## fcc Ru
PET-OMAD-S (machine-learned potential) results
Debye temperature from elastic constants: 561.8 K
measured: Ru (P63/mmc): Debye temperature = 600 K (0 K)

## Cd3HgZn2Se6 in P3m1, under biaxial strain of +1.5% in the (0001) plane, other dimensions fixed
HSE06@PBE results
calculated E_gap: 0.88 eV

## SnPI in Cm
DFT-PBEsol results
formation energy: -0.08 eV/atom

## MnFe2Ge in R-3m, +3% biaxial strain parallel to (0001)
DFT (r2SCAN) results
net magnetic moment μ: 0.95 Bohr magnetons per atom
measured: unstrained MnFe2Ge (alloy, P63/mmc): saturation moment per atom = 1.275 μB (10 K, SQUID magnetometry up to 5 T)

## Sn2SSe in Amm2
rVV10 results
ρ_calc: 5.394 g/cm^3
average nearest-neighbor distance: 2.694 Å
cell parameter a: 4.266 Å
lattice parameter b: 4.244 Å
lattice parameter c: 11.85 Å
mean distance between the tin site and the 5 closest atoms: 2.952 Å

## HgGeTe2, two-dimensional crystal, in-plane strain: -1.2%, biaxial
DFT-PBEsol results
average nearest-neighbor distance: 2.691 Å
thickness between the outermost atoms: 5.061 Å
minimum first-shell distance around Ge: 2.621 Å
distance from germanium to the furthest atom in its first coordination sphere: 2.804 Å

## ScBP2 in Amm2
SevenNet-0 (machine-learned potential) results
frequency of the lowest Γ-point optical mode (negative values denote imaginary frequencies): -426.6 1/cm

## AgAl in Fd-3m
LDA (VWN) results
electronic DOS in a window of about ±0.2 eV centered on the Fermi energy: 0.452 states/eV per atom
avg. Fermi velocity v_F: 9.190 10⁵ m/s

## Hf3GeO8 in Cmmm, under an applied pressure of 6 GPa
PET-OMat-S (machine-learned potential) results
atomic volume: 10.3 Å3/atom

## 4H-Ge, strained +3.38% in shear between [1-100] and [0001]
GFN1-xTB (tight binding) results
frequency of the lowest Γ-point optical mode (negative values denote imaginary frequencies): 41.08 1/cm

## BiSbSe2Te, two-dimensional crystal, in-plane strain: +1.5%, biaxial
DFT (LDA) results
electron affinity (EA): 5.13 eV

## NbSTe, two-dimensional crystal
DFT-PBE results
electronic DOS in a window of about ±0.2 eV centered on the Fermi energy: 0.682 states/eV per atom

## Mg3CuO4 in Pm-3m
DFT-PBEsol results
bulk modulus B: 171 GPa

## anti-CdI2-type Ti2O, +1.5% biaxial strain parallel to (0001)
r2SCAN+rVV10 results
electronic DOS in a window of about ±0.2 eV centered on the Fermi energy: 0.337 states/eV per atom

## GeSi11 in Cm
GLLB-SC results
remark: doubtful
electron effective mass m*: 0.28 m_0

## In5Al2NAs6 in Imm2
DFT-PBE results
atomic volume: 25.8 Å3/atom